According to r2SCAN meta-GGA, CdAl2GeN4 (Pc) has a D_calc of 5.24 g/cm3, an energy relative to competing phases of 39 meV atom⁻¹ and a crystal binding energy relative to isolated atoms of 4.74 eV per atom.
At the r2SCAN meta-GGA level, Sr2EuGa6 (P6/mmm) shows a D_calc of 5.48 g/cm3, an energy relative to competing phases of 5 meV atom⁻¹, a crystal binding energy relative to isolated atoms of 3.14 eV per atom and a DOS at E_F of 0.53 per eV per atom.
According to r2SCAN meta-GGA, orthorhombic MnO₂ (Pbcn) has a shear modulus of 146.4 GPa and a tensile modulus of 365 GPa.
At the r2SCAN+rVV10 level, tetragonal V₂LiO₂F (I4/mmm) shows a maximum atomic magnetic moment μ_max of 2.06 μB, a spontaneous magnetization of 0.00 T and a magnetic energy difference ΔE = E_other − E_FM (lowest-energy other order) of -375 meV per magnetic atom.
According to r2SCAN+rVV10, spinel In₂CdS₄ has an E_form of -0.82 eV per atom.
According to r2SCAN meta-GGA, monoclinic MoNa₃S₃ (C2/m) has a net magnetic moment μ of 0.00 μ_B/atom.
As measured, WLi2O4 (C2/c) has a volume of 10.36 Å³/atom (diffraction). According to GGA-PBE, orthorhombic WLi₂O₄ (Fddd) has a cell volume per atom of 16.1 Å^3/atom.
According to r2SCAN+U, monoclinic Ti₂I₃Cl₃ (Cm) (remark: the magnetic order is undecided) has a maximum atomic magnetic moment μ_max of 0.87 μB, a spontaneous magnetization of 0.09 T and a magnetic energy difference ΔE = E_other − E_FM (lowest-energy other order) of 0.0 meV per magnetic atom.
In the lab, FeOF (rutile, P42/mnm) shows a density of 4.56 g/cm³ (X-ray density, X-ray cell). According to r2SCAN+U, monoclinic FeOF (Cm) has a D_calc of 4.53 g/cm3 and an energy relative to competing phases of 9 meV atom⁻¹.
Measurements on Bi3Ni (Pnma) find a formation enthalpy of -8.001 kJ/mol (298.15 K, solution calorimetry in liquid Bi). At the r2SCAN+rVV10 level, orthorhombic Bi₃Ni (Pnma) shows an E_form of 0.01 eV per atom.
At the r2SCAN+rVV10 level, cubic AgTlCs₂F₆ (Fm-3m) shows a cell volume per atom of 18.8 Å^3/atom.
According to r2SCAN+U, cubic MnCs₂Cl₆ (Fm-3m) has a D_calc of 3.24 g/cm3 and an energy relative to competing phases of -45 meV atom⁻¹.
At the r2SCAN+rVV10 level, orthorhombic K₂SiN₂ (Ibam) (without spin polarization) shows an E_form of -0.76 eV per atom.
In the lab, KBF4 (Pnma) shows a formation enthalpy of -1887 kJ/mol (single crystal, 298 K, reaction calorimetry). According to GGA-PBE, rhombohedral KBF₄ (R3m) has an E_form of -3.00 eV per atom.
At the DD-r2SCANH with spin-orbit coupling level, tetragonal CdCuCsSe₂ (I-4m2) shows a DD-r2SCANH minimum direct gap minus fundamental gap of 0.00 eV.
According to r2SCAN+U, monoclinic Ti₃Mn₃O₈ (C2/m) (remark: the magnetic order is undecided) has a maximum atomic magnetic moment μ_max of 4.19 μB, a spontaneous magnetization of 0.21 T and a magnetic energy difference ΔE = E_other − E_FM (lowest-energy other order) of -33 meV per magnetic atom.
Measurements on PdCl2 (Pnnm) find a volume of 23.33 Å³/atom (diffraction). According to GGA-PBE, monoclinic PdCl₂ (C2/m) has a cell volume per atom of 33.7 Å^3/atom.
According to r2SCAN meta-GGA, orthorhombic AlCo₂Si₂ (Cmcm) has an E_form of -0.42 eV per atom.
When GeS (Pnma) is measured, the electronic permittivity is 14.8 (along c). According to r2SCAN meta-GGA, orthorhombic GeS has an ion-clamped dielectric constant (r²SCAN) of 10.64.
At the GGA-PBE level, hexagonal Mn₆CrC₃ (P6₃mc) shows a maximum atomic magnetic moment μ_max of 0.53 μB, a spontaneous magnetization of 0.00 T, an absolute DOS spin polarization at E_F of 0.0 % and a magnetic energy difference ΔE = E_other − E_FM (lowest-energy other order) of -1 meV per magnetic atom.
At the r2SCAN+rVV10 level, Cs2CuTaSe4 (C2) shows a cell volume per atom of 32.9 Å^3/atom.
At the r2SCAN meta-GGA level, hexagonal CoRe₂N (P-6m2) shows a shear modulus of 145 GPa and a tensile modulus of 382 GPa.
At the r2SCAN meta-GGA level, hexagonal V₂TiB₄C (P6₃/mmc) shows a cell volume per atom of 8.3 Å^3/atom.
According to r2SCAN meta-GGA, tetragonal Lu₅As₃P (P4/nmm) (remark: the magnetic order is undecided) has a net magnetic moment μ of 0.04 μ_B/atom.